Computed values

Calculations on MnB2GeO6 in R-3, no. 148 (AFM, alternating (10-11) planes) with r2SCAN yield a largest spin moment on one atom of 4.468 μB and an energy relative to the ferromagnetic start of -1.68 meV per Mn atom.
With SCAN, we obtain for PbMn2STe2 in Imm2, no. 44 (remark: not the ground state) a largest spin moment on one atom of 4.443 μB.
With PBEsol, we obtain for strontium iron copper oxide (Sr2FeCuO4) in C2/m, no. 12 (at p = 1.5 GPa) a largest spin moment on one atom of 2.360 μB.
Calculations on RbPuCO5 in P63/mmc, no. 194 with HISS yield a largest spin moment on one atom of 2.447 μB.
With PBEsol, we obtain for barium ruthenium oxide (BaRuO4) in I41/amd, no. 141 (same cell size and shape as CaRuO4) a largest spin moment on one atom of 0.962 μB and a median energy of the optical transitions of 4.505 eV.
Calculations on YUO4 in P4/mmm (+0.8% biaxial strain in the (001) plane) with PBEsol+U+SOC yield a largest spin moment on one atom of 0.928 μB and a largest orbital moment on one atom, in size of 1.414 μB.
With LDA, we obtain for CoB2O4 (cobalt metaborate) in C2/c, no. 15 (ferromagnetic alignment) a largest spin moment on one atom of 2.547 μB.
With r2SCAN, we obtain for lanthanum nickel sulfide (La2NiS4) in Fmmm, no. 69 a largest spin moment on one atom of 1.122 μB.
Calculations on CrI2 in Cmc21 with LDA yield a largest spin moment on one atom of 3.612 μB. In the lab, CrI2 (Cmc21) shows an ordered moment of 2.95 μB (for Cr, 8 K, time-of-flight neutron powder diffraction).
With HSE06, we obtain for strontium vanadium fluoride (SrVF6) in R-3m, no. 166 (AFM, alternating (10-11) planes) a largest spin moment on one atom of 0.958 μB.
With PBEsol+U, we obtain for thallium chromium fluoride (TlCrF6) in R-3, no. 148 a largest spin moment on one atom of 2.940 μB.
With HISS, we obtain for half-Heusler TbNiBi a largest spin moment on one atom of 6.037 μB.
Calculations on GdBi2O4Cl in P4/mmm (-3% biaxial strain in the (001) plane) with PBEsol yield a largest spin moment on one atom of 6.804 μB, an energy relative to the unstrained cell of 23.73 meV/atom and a mean in-plane stress, positive in tension of -7.882 GPa.
With HSE06, we obtain for Li2EuGeS4 in I-42m, no. 121 (+0.75% (100) biaxial strain) a largest spin moment on one atom of 6.715 μB.
With B1WC, we obtain for C10H14FeN4O12 in P-1 (at 4 GPa) a largest spin moment on one atom of 3.701 μB.
Calculations on manganese zirconium oxide (MnZr3O8) in R-3m, no. 166 with r2SCAN+rVV10 yield a largest spin moment on one atom of 2.985 μB and a median energy of the optical transitions of 6.532 eV.
Calculations on MnZrF6 (manganese hexafluorozirconate) in R-3, no. 148 with PBEsol+U yield a largest spin moment on one atom of 4.702 μB.
Calculations on C4H12Br4FeP in F-43m, no. 216 (at p = 0.5 GPa) with r2SCAN yield a largest spin moment on one atom of 3.830 μB.
Calculations on rubidium cobalt chromium fluoride (RbCoCrF6) in P312, no. 149 with PBEsol+SOC yield a largest spin moment on one atom of 2.808 μB and a largest orbital moment on one atom, in size of 1.122 μB.
Calculations on manganese titanium chloride (MnTiCl6) in R-3, no. 148 (+2.25% shear deformation between [11-20] and [0001]) with LDA yield a largest spin moment on one atom of 4.219 μB, an energy relative to the unstrained cell of 1.081 meV/atom and a shear stress of 0.762 GPa.
With mBEEF, we obtain for W2MoVTe8 in P3m1 a largest spin moment on one atom of 1.350 μB.
Calculations on ordered Hf0.5Ti0.5Br3 in P-31m, no. 162 (+3% (11-20) biaxial strain) with rev-vdW-DF2 (remark: doubtful: the k-mesh, or the interpolation on it, may be too coarse) yield a largest spin moment on one atom of 0.534 μB.
Calculations on VPtS2Se2 in Pm, no. 6 with HSE06+D3(BJ) yield a largest spin moment on one atom of 1.286 μB.
With PBEsol, we obtain for Ti8CoPd3 in P4/mmm (+1% biaxial strain in the (110) plane) (remark: doubtful) a largest spin moment on one atom of 0.550 μB.